Computed values

At the N12 level, Na2BeGeP2 (space group P3m1) shows a bulk modulus of 47 GPa.
At the r2SCAN level, Ti2CoPtSi2 (space group R3m) (at the lattice parameters of Ti2CoNiSi2) shows a nearest-neighbor distance averaged over all atoms of 2.335 Å and a mean distance d_avg of the 7 nearest atoms from the Pt site of 2.444 Å.
At the HSE06+D3(BJ) level, titanium ditelluride (TiTe2) (space group P63/mmc) (remark: doubtful: it includes the strain energy of another functional's geometry) shows a ΔE_f of -0.69 eV/atom. As measured, TiTe2 (P-3m1) has a formation enthalpy of -50.9 kcal/mol.
At the PBEsol level, ordered Ba0.5Sr0.5Zr0.5Ti0.5O3 (space group F-43m) ([001] axis strained uniaxially by +1.5%) shows a strain energy per atom of 2.471 meV/atom and a σ_uniaxial (tensile > 0) of 3.987 GPa.
According to PBEsol, Cs2LiCoI6 (space group P-3m1) has a cell volume per atom of 36.6 Å^3/atom.
At the LDA level, Cr7Sn (space group Pm-3) shows a bulk modulus of 211 GPa.
According to PBEsol, Hf2Pt2Co2ZnGa (space group P-4m2) has a net magnetization of 0.28 μB per atom.
At the GFN1-xTB (tight binding) level, ordered Ga0.2Al0.8As0.8Sb0.2 (space group I-4m2) (remark: without LO-TO splitting) shows a top zone-centre optical mode of 379 1/cm.
According to HSE06, SrHOI (space group P63mc) has a computed energy gap of 4.59 eV.
According to HSE06, SrAuIn3 (space group I4mm) has a density of electronic states g(E) within roughly 0.2 eV on either side of the Fermi level of 0.301 states/eV per atom.
According to r2SCAN, Ti2RuNi2Ag5 (space group P4/mmm) has a mass density of 9.194 g/cm3, a nearest-neighbor distance averaged over all atoms of 2.712 Å, a cell length a of 2.780 Å, a unit cell dimension c of 19.95 Å and a mean distance between the Ag site and its first-shell neighbors of 2.879 Å.
According to LDA, chlorogermane (GeH3Cl) (space group Cmc21) (-2% biaxial strain parallel to (001)) has an effective mass of electrons of 0.53 mₑ.
At the optB88-vdW level, ordered NiGe0.5Si0.5 (space group Pmc21) ([100] axis strained uniaxially by +0.8%) (remark: doubtful: the k-mesh, or the interpolation on it, may be too coarse) shows a density of electronic states g(E) within roughly 0.2 eV on either side of the Fermi level of 0.289 states/eV per atom.
At the optB88-vdW level, Y3PS2 (space group C2/m) (C2/m ordering) shows a computed energy gap of 0.00 eV.
At the r2SCAN level, SnZnSSe (space group P63mc) shows a hole effective mass (harmonic mean over directions) of 0.443 mₑ.
At the PBEsol level, Pt3Cu4 (space group R3m) (-2% biaxial strain parallel to (0001)) shows a computed energy gap of 0.00 eV.
At the HSE06 level, Nb5RuGe2 (space group P-4m2) shows a cell volume per atom of 16.1 Å^3/atom.
At the PBEsol level, NbCo2Ag (space group P4/mmm) (P4/mmm order with 67% unlike pairs) shows a cell volume per atom of 13.1 Å^3/atom.
At the PET-OMat-S (machine-learned potential) level, ordered AgAl0.5Ga0.5Te2 (space group Pc) shows an arithmetic mean of the Voigt and Reuss shear moduli of 16.02 GPa, a Young's modulus (Voigt–Reuss–Hill average) of 42.54 GPa, a Poisson's ratio from the Hill-averaged bulk and shear moduli of 0.328, a longitudinal wave speed c_L in a polycrystal of 3.400 km/s, a transverse wave speed c_T in a polycrystalline solid of 1.721 km/s and a Debye temperature from elastic wave velocities of 181.7 K.
According to HSE06, LaPd2Zn2 (space group I4/mmm) has an elastic tensor component C33 of 116.3 GPa, an elastic tensor component C44 of 21.92 GPa, a Poisson's ratio from the Hill-averaged bulk and shear moduli of 0.411, a longitudinal wave speed c_L in a polycrystal of 3.718 km/s, a transverse wave speed c_T in a polycrystalline solid of 1.443 km/s and a Debye temperature from elastic wave velocities of 180.4 K.
According to r2SCAN, TaTi3Co12 (space group Immm) (remark: doubtful) has a density of electronic states g(E) within roughly 0.4 eV on either side of the Fermi level of 0.789 states/eV per atom, an electron spin polarization in an energy window around E_F of -66.03 % and a highest spin moment of any atom of 1.575 Bohr magnetons.
At the SevenNet-l3i5 (machine-learned potential) level, CuV3O8 (space group C2/m) (+1% biaxial strain parallel to (010)) shows a strain energy per atom of 0.507 meV/atom and a mean biaxial stress (tension positive) of 0.615 GPa.
According to vdW-DF-C09, lithium iodide (LiI) (space group P63/mmc) has a ΔE_f of -1.75 eV/atom. When LiI (cubic, Fm-3m) is measured, the formation enthalpy is -271 kJ/mol.
According to HSE06, MgAg2MoSe4 (space group I-4) (remark: not the ground state) has a computed energy gap of 1.41 eV.
At the SevenNet-0 (machine-learned potential) level, Ni2CuIn4 (space group R-3m) shows an arithmetic mean of the Voigt and Reuss shear moduli of 18.17 GPa, a Young's modulus (Voigt–Reuss–Hill average) of 50.58 GPa, an elastic tensor component C11 of 98.29 GPa, an elastic tensor component C12 of 67.26 GPa, an elastic tensor component C13 of 65.41 GPa and an elastic tensor component C33 of 107.9 GPa.
According to MS-B86bl, NbPt6Zn (space group Cmmm) (remark: doubtful: it includes the strain energy of another functional's geometry) has a ΔE_f of -0.58 eV/atom.
According to rVV10, C40H24S2 (space group P-1) (at 1 GPa) has a maximum first-shell bond length around carbon of 1.489 Å and a relative volume variation of -5.878 %.
At the r2SCAN level, BaCrV2O8 (space group P-3m1) shows a density of electronic states g(E) within roughly 0.4 eV on either side of the Fermi level of 0.275 states/eV per atom, an electron spin polarization in an energy window around E_F of 99.43 % and a highest spin moment of any atom of 2.048 Bohr magnetons.
At the r²SCAN+D3(BJ) level, PuNTe (space group P4/nmm) shows a net magnetization of 1.16 μB per atom.
According to rSCAN, a sheet of Zr2SSe3 has an ionisation energy of 6.14 eV.
At the rev-vdW-DF2 level, PtTe2 (space group P63mc) shows a cell volume per atom of 26.2 Å^3/atom. When PtTe2 (P-3m1) is measured, the volume is 24.43 Å³/atom (diffraction).
According to HSE06, Ge2SnS3 (space group P-3m1) has a computed energy gap of 0.00 eV.